DFT results

| Compound | Space group | Case | Method | Remark | Result | measured |
|---|---|---|---|---|---|---|
| IrPt2NiSi4 | Pm | - | DFT-r2SCAN | - | density of states within about 0.2 eV of the Fermi level 0.226 states/eV per atom | - |
| Sc4Al3N7 | R-3m | ordered R-3m structure with 43% unlike-atom pairs | DFT-PBEsol | - | energy of formation -1.72 eV/atom | - |
| LuKTe2 | I4/mcm | - | SevenNet-0 (machine-learned potential) | - | bulk modulus 14 GPa | - |
| anatase TiO2 | I41/amd | -3% biaxial strain in the (110) plane, other dimensions held | DFT-PBEsol | - | mean in-plane stress, positive in tension -13.51 GPa | - |
| CaLa2HfZn4 | R-3m | uniaxially strained by +2% along [0001], zero transverse strain | DFT-PBEsol | - | density of states within about 0.2 eV of the Fermi level 0.969 states/eV per atom; energy relative to the unstrained cell 2.380 meV/atom; uniaxial stress, positive in tension 1.804 GPa | - |
| IrCo | Pm | - | PET-OMat-S (machine-learned potential) | - | volume 12.9 Å³/atom | - |
| CsFeMnO4 | Cm | - | PBE+U | - | net moment 0.00 μB/atom | - |
| tetragonal LaC2 | I4/mmm | - | PW91 | without LO-TO splitting | top optical phonon 1650 cm-1 | - |
| W3MoS8 | P-6m2 | +2.25% equibiaxial strain in (0001) | CHGNet 0.3.0+D3(BJ) (machine-learned potential) | - | energy relative to the unstrained cell 12.00 meV/atom; mean in-plane stress, positive in tension 4.611 GPa | - |
| Ti4NbN5 | I4/m | +1.5% equibiaxial strain in (001) | DFT-r2SCAN | - | theoretical band gap 0.00 eV | - |
| SnTiS4 | P-3m1 | - | HSEsol | - | theoretical smallest direct gap 1.277 eV | - |
| Pb2GeSn | P3m1 | - | PET-OMat-S (machine-learned potential) | - | energy of formation 0.21 eV/atom | - |
| Ni2AgSn | Fm-3m | - | DFT-PBE | - | energy of formation 0.02 eV/atom | - |
| lithium magnesium nitride | Pnma | - | DFT-PBEsol | - | energy of formation -0.73 eV/atom | - |
| GaSc3N4 | Pmm2 | - | DFT-PBE | - | longest distance from Sc to its first shell of neighbours 2.260 Å | - |
| HInO2 | Pnnm | keeping the HGaO2 lattice | DFT-PBEsol | - | static permittivity 11.3 | - |
| Sr2TiMnO6 | P4/mmm | - | HSE03 | not the ground state | largest spin moment on one atom 2.771 μB | - |
| hcp Ir | P63/mmc | -2% biaxial strain in the (0001) plane | DFT-r2SCAN | - | volume 14.0 Å³/atom | unstrained Ir (Fm-3m): volume 14.15 Å³/atom (diffraction) |
| LiCo3Pt4O12 | Im-3 | - | DFT-r2SCAN | - | net moment 0.13 μB/atom | - |
| HfSiC2 | P63mc | - | DFT-PBEsol | - | lattice constant a 3.280 Å; lattice constant c 11.11 Å; density 7.398 g/cm³; mean distance to the nearest neighbour 1.964 Å | - |
| NbMnSi | P-62m | - | DFT-PBEsol | - | net moment 0.21 μB/atom | - |
| K3BiO3 | P213 | -0.75% biaxial strain in the (111) plane | PET-OMAD-S+D3(BJ) (machine-learned potential) | - | volume 18.9 Å³/atom | - |
| BiSb | Fm-3m | - | rSCAN | - | mean Fermi velocity 7.033 10⁵ m/s | - |
| Y2Al2GeSi | C2/m | - | PET-OMAD-S (machine-learned potential) | - | volume 19.5 Å³/atom | - |